DFT results

Ti$_2$Ag (space group I4/mmm), -1.5% uniaxial strain along [001] by PBEsol (remark: without LO-TO splitting) → top optical phonon 300 cm-1
Hg$_4$Cu (space group I4/mmm) by r2SCAN (remark: without LO-TO splitting) → top optical phonon 123 cm-1
PbZn$_3$Te$_4$ (space group R3m), on the lattice of HgZn3Te4 by PBEsol (remark: without LO-TO splitting) → top optical phonon 203 cm-1
Cs2LiInCl6 (space group P-3m1), +1.5% uniaxial strain along [1-100] by HSE06 (remark: without LO-TO splitting) → top optical phonon 324 cm-1; vs lab value: unstrained Cs2LiInCl6 (R-3m): highest zone-centre phonon = 321 cm⁻¹ (powder, Raman)
L12 Fe3Pt (space group Pm-3m), +3% biaxial strain in the (111) plane, other dimensions held by r2SCAN (remark: without LO-TO splitting) → top optical phonon 250 cm-1
PbGe$_3$Si (space group Imm2), on the lattice of SnGe3Si by PBEsol (remark: without LO-TO splitting) → top optical phonon 443 cm-1
NbRhSi (space group F-43m) by PBEsol (remark: without LO-TO splitting) → top optical phonon 294 cm-1
Sn2Hg2ZnS5 (space group I-4m2) by r2SCAN (remark: without LO-TO splitting) → top optical phonon 282 cm-1